Calculated properties

As measured, Y2S3 (P21/m) has a cohesive energy of 5.91 eV per atom (heats of formation). As measured, Y2S3 (δ, P21/m) has a density of 3.87 g/cm³. r²SCAN gives Y2S3 (R-3c) a density of 3.58 g/cm³, an energy above competing phases of 20 meV/atom and a cohesive energy of 5.81 eV/atom. In the lab, RuAs2 (Pnnm) shows a thermal conductivity of 16 W/(m K) (polycrystal, 295 K, laser flash). Boltzmann equation in the hybrid HSE06 predicts that löllingite-type ruthenium diarsenide (temperature: 300) has a mean lattice thermal conductivity at 300 K by the Boltzmann equation in HSE06 of 42.28 W/(m K), a lattice thermal conductivity in its worst direction at 300 K by the Boltzmann equation in HSE06 of 38.59 W/(m K), a ratio of the best direction's lattice thermal conductivity to the worst's at 300 K by the Boltzmann equation in HSE06 of 1.26, a mean width of the phonons, as a share of their frequency, at 300 K by the Boltzmann equation in HSE06 of 0.23 % and a share of the lattice thermal conductivity that is tunnelling between modes at 300 K by the Boltzmann equation in HSE06 of 0.22 %. r²SCAN gives Ba3Cu4As4 (C2/m, monoclinic) a bulk modulus of 49 GPa. Experimentally, Sr2NiWO6 (tetragonal double perovskite, I4/m) has a density of 6.97 g/cm³ (powder, nanostructure, 292 K, X-ray density, nanocrystalline, 49 nm crystallites, XRD Rietveld refinement). r²SCAN predicts that Sr2NiWO6 (I4/m) has a density of 6.99 g/cm³ and an energy above competing phases of -28 meV/atom. r²SCAN predicts that wurtzite-stannite Cu2MgSiSe4 has a least principal strain coefficient in a field along the polar axis of -1.7 pC/N, a largest coupling of a shear thickness vibration of 0.7 %, a largest transverse coefficient e31,f of a clamped film of 0.20 C/m² and a largest harvesting figure e31,f²/ε of 0.5 GPa. r²SCAN gives YRhIn5 (P4/mmm, tetragonal) a shear modulus of 40 GPa and a Young's modulus of 102 GPa. optB86b-vdW predicts that Sb2Se (P-3m1) has a formation energy of -0.14 eV per atom. HSE predicts that AgMg2InS4 (Pmn21) (temperature: 300) has a lattice thermal conductivity in its best direction at 300 K by the Boltzmann equation in HSE06 of 3.44 W/(m K), a mean lattice thermal conductivity with one isotope of each element at 300 K by the Boltzmann equation in HSE06 of 2.91 W/(m K), a share of the heat-carrying phonons' scattering that is by four-phonon collisions at 300 K by the Boltzmann equation in HSE06 of 19.2 %, a free path beyond which half of the heat is carried at 300 K by the Boltzmann equation in HSE06 of 115.6 nm, a lattice thermal conductivity along a at 300 K by the Boltzmann equation in HSE06 of 3.44 W/(m K) and a lattice thermal conductivity along b at 300 K by the Boltzmann equation in HSE06 of 2.36 W/(m K). r2SCAN, on the structure from HSEsol, of the electrons alone, at long wavelengths gives Tl3TaSe4 (thallium tantalum selenide) (I-43m, cubic) a refractive index in r2SCAN of 2.703 and a birefringence in r2SCAN of 0.000. r²SCAN predicts that Sc3AlO6 (Cmc21) has a lattice thermal conductivity along a at 300 K by the Boltzmann equation in r2SCAN of 4.64 W/(m K), a lattice thermal conductivity along b at 300 K by the Boltzmann equation in r2SCAN of 3.24 W/(m K), a lattice thermal conductivity along c at 300 K by the Boltzmann equation in r2SCAN of 5.76 W/(m K), a free path beyond which half of the heat is carried at 300 K by the Boltzmann equation in r2SCAN of 17.5 nm, a mean lattice thermal conductivity with one isotope of each element at 300 K by the Boltzmann equation in r2SCAN of 4.55 W/(m K) and a share of the heat-carrying phonons' scattering that is by four-phonon collisions at 300 K by the Boltzmann equation in r2SCAN of 7.4 %. r²SCAN predicts that Ti5ON4 (I4/m, tetragonal) has a magnetic moment of 0.00 μB per atom. r2SCAN+rVV10 predicts that Ba2As (I4/mmm, tetragonal) has a formation energy of -1.08 eV per atom. phonons alone in r2SCAN, at 300 K predicts that CaGaGe (P63/mmc, hexagonal) has a mean free path of electrons at 300 K in r2SCAN, with any correction for spin-orbit coupling of 6.4 nm and a phonon-limited resistivity at 300 K in r2SCAN, with any correction for spin-orbit coupling of 110.72 μΩ cm. r²SCAN gives a (010)-oriented surface of brownmillerite Sr2ScGaO5 (remark: may be polar) a surface energy of 2.16 J/m². r2SCAN+D4, with independent particles predicts that 1T-hafnium ditelluride (gap: HSE06, wavelength: 248, period: 100, width: 30, height: 225) has a film's refractive index n at 248 nm of 2.54 and a film's extinction coefficient k at 248 nm of 1.78. r²SCAN gives a (100)-oriented surface of Sr3Cu4Zn4 (Immm, orthorhombic) a work function of 3.25 eV. r²SCAN predicts that a (10-10)-oriented surface of ZnTi3N2 (P63/mmc, hexagonal) has a surface energy of 1.71 J/m². r²SCAN gives Cd3Te2S (Cc, monoclinic) a shear modulus of 15 GPa and a Young's modulus of 41 GPa. HSE predicts that Ca2La2In2N (I41/amd, tetragonal) has a formation energy of -0.75 eV per atom. HSE predicts that SrMg14ZnO16 (P4/mmm, tetragonal) has a calculated band gap with spin-orbit coupling of 4.55 eV, a density of 3.92 g/cm³ and an energy above competing phases of 101 meV/atom. r2SCAN+rVV10 gives CdSn2Bi2 (I4/mmm, tetragonal) a magnetic moment of 0.00 μB per atom. r²SCAN predicts that Fe2SnS4 (Pnma, orthorhombic) has a largest atomic moment of 3.40 μB, a magnetisation of 0.00 T and a lead of parallel spins over the best other order of -74 meV per magnetic atom. Boltzmann equation in the hybrid HSE06+D3 gives InSbTe2 (R3m, rhombohedral) (remark: without scattering by electrons) a ratio of the best direction's lattice thermal conductivity to the worst's at 300 K by the Boltzmann equation in HSE06 of 1.04, a lattice thermal conductivity in its worst direction at 300 K by the Boltzmann equation in HSE06 of 0.94 W/(m K) and a mean lattice thermal conductivity in HSE06 at 300 K of 0.955 W/(m K). Boltzmann equation in the hybrid HSE06 predicts that Ni2V4O9 (Cc, monoclinic) (remark: without scattering by spins) has a ratio of the best direction's lattice thermal conductivity to the worst's at 300 K by the Boltzmann equation in HSE06 of 1.34, a lattice thermal conductivity in its worst direction at 300 K by the Boltzmann equation in HSE06 of 7.20 W/(m K) and a mean lattice thermal conductivity in HSE06 at 300 K of 8.53 W/(m K).